{"formula": "KScHf2O6", "sg": "P4/mmm", "xc": "SevenNet-0 (machine-learned potential)", "volume [Å³/atom]": 13.5}
{"formula": "ScCdInO4", "sg": "R3m", "case": "under an applied pressure of 7.5 GPa", "xc": "PBEsol", "remark": "without LO-TO splitting", "top optical phonon [cm-1]": 623}
{"formula": "AlTaO4", "sg": "Cmmm", "xc": "WC", "volume [Å³/atom]": 10.4, "experiment": "AlTaO4 (C2/m): volume = 11.73 Å³/atom (diffraction)"}
{"formula": "WMoO4", "sg": "Cm", "xc": "r2SCAN+rVV10", "hole mass (harmonic mean over directions) [m_e]": 0.486}
{"formula": "ordered Cd0.5Hg0.5S", "sg": "P3m1", "case": "+1.5% biaxial strain parallel to (0001)", "xc": "LDA", "calculated smallest direct gap [eV]": 0.333}
{"formula": "Mn2NiCo", "sg": "Pmm2", "xc": "PBE", "density of states within about 0.2 eV of the Fermi level [states/eV per atom]": 1.356, "mean Fermi velocity [10⁵ m/s]": 2.173, "spin polarisation near the Fermi level [%]": 3.31, "largest spin moment on one atom [μB]": 0.526}
{"formula": "B2 MnZn", "xc": "PBEsol", "largest spin moment on one atom [μB]": 3.370, "experiment": "Mn0.50Zn0.50 (alloy, β1, CsCl type, Pm-3m): ordered moment = 3.4 μB (for Mn, canted, total Mn moment, neutron diffraction)"}
{"formula": "wurtzite AlN", "sg": "P63mc", "case": "+1% equibiaxial strain in (10-10), other strain components zero", "xc": "PBEsol", "hole mass (harmonic mean over directions) [m_e]": 0.635}
{"formula": "ordered Zr0.5Ti0.5Si", "sg": "Pmn21", "case": "under an applied pressure of 7.5 GPa", "xc": "PBE", "longest distance from Si to its first shell of neighbours [Å]": 2.903, "change in volume [%]": -4.655}
{"formula": "NaAgO", "sg": "Pnma", "case": "under an applied pressure of 8 GPa", "xc": "PBE", "calculated band gap [eV]": 0.00}
{"formula": "Ga2Al2NAs3", "sg": "R3m", "xc": "GFN1-xTB (tight binding)", "volume [Å³/atom]": 20.1}
{"formula": "TiSi5N8", "sg": "F-43m", "xc": "GFN1-xTB (tight binding)", "Poisson's ratio (Hill average)": 0.240, "longitudinal speed of sound in a polycrystal [km/s]": 10.05, "transverse speed of sound in a polycrystal [km/s]": 5.878, "elastic Debye temperature [K]": 930.4}
{"formula": "GaGe2SbTe5", "sg": "P3m1", "case": "+1.5% biaxial strain parallel to (0001)", "xc": "rVV10", "energy relative to the unstrained cell [meV/atom]": 2.437, "mean in-plane stress, positive in tension [GPa]": 0.914}
{"formula": "GdCoSn", "sg": "Pnma", "xc": "PBE+U", "energy of formation [eV/atom]": -0.44}
{"formula": "KCNSe", "sg": "Pbcm", "xc": "HSE06@PBE", "calculated smallest direct gap [eV]": 4.713}
{"formula": "ordered Ge0.625Si0.375", "sg": "P3m1", "case": "+2% biaxial strain parallel to (0001)", "xc": "AM05", "volume [Å³/atom]": 22.6}
{"formula": "Fe3Ag", "sg": "Pm-3m", "xc": "LDA", "net moment [μB/atom]": 1.70}
{"formula": "La3Ni8B4C2", "sg": "Fmmm", "xc": "PBE", "lattice constant a [Å]": 5.151, "lattice constant b [Å]": 9.554, "lattice constant c [Å]": 16.74}
{"formula": "Sn2PtS4Se2", "case": "sheet, strained -1.6% along both in-plane axes", "xc": "HSE06@PBE", "ionization energy [eV]": 6.66}
{"formula": "Pb2TiSnO6", "sg": "I4mm", "xc": "MACE-MPA-0 (machine-learned potential)", "remark": "without LO-TO splitting", "top optical phonon [cm-1]": 724}
{"formula": "ordered AlAs0.5P0.5", "sg": "P-4m2", "case": "-1% [110] uniaxial strain", "xc": "MACE-MPA-0 (machine-learned potential)", "energy relative to the unstrained cell [meV/atom]": 0.471, "uniaxial stress, positive in tension [GPa]": -0.680}
{"formula": "Sc5B2N7", "sg": "R3m", "xc": "PET-OMat-S (machine-learned potential)", "remark": "without LO-TO splitting", "top optical phonon [cm-1]": 1088}
{"formula": "La2FeGaO6", "sg": "R-3", "xc": "PBE", "largest spin moment on one atom [μB]": 3.961}
{"formula": "SnS2", "case": "sheet, strained +3% along both in-plane axes", "xc": "r2SCAN", "calculated smallest direct gap [eV]": 2.167}
{"formula": "SnBr4", "sg": "P21/c", "xc": "GLLB-SC", "remark": "doubtful", "hole mass (harmonic mean over directions) [m_e]": 1.388}
{"formula": "ordered W0.5Mo0.5SSe", "sg": "P3m1", "case": "-1% [11-20] uniaxial strain", "xc": "PET-OMat-S+D3(BJ) (machine-learned potential)", "energy relative to the unstrained cell [meV/atom]": 1.114, "uniaxial stress, positive in tension [GPa]": -1.948}
{"formula": "HfSnTe4", "sg": "P-3m1", "xc": "LDA", "density of states within about 0.2 eV of the Fermi level [states/eV per atom]": 0.374}
{"formula": "BaCa2Sn3O9", "sg": "P4/mmm", "xc": "optB88-vdW", "hole mass (harmonic mean over directions) [m_e]": 1.579}
{"formula": "RuCo3GeSi3", "sg": "R3", "xc": "PET-OMat-S (machine-learned potential)", "lowest optical phonon at the zone centre (negative if imaginary) [cm⁻¹]": 144.1}
{"formula": "wurtzite ZnO", "sg": "P63mc", "case": "under uniaxial strain of +1% in the [0001] direction, other dimensions fixed", "xc": "PBE", "mean distance to the nearest neighbour [Å]": 2.009, "shortest distance from Zn to its first shell of neighbours [Å]": 2.009, "longest distance from Zn to its first shell of neighbours [Å]": 2.019}
{"formula": "ordered GaP0.25As0.5Sb0.25", "sg": "Pmm2", "xc": "PBEsol", "volume [Å³/atom]": 23.3}
{"formula": "γ-CuTi-type ZrAg", "xc": "rVV10", "density of states within about 0.2 eV of the Fermi level [states/eV per atom]": 0.584, "mean Fermi velocity [10⁵ m/s]": 4.771}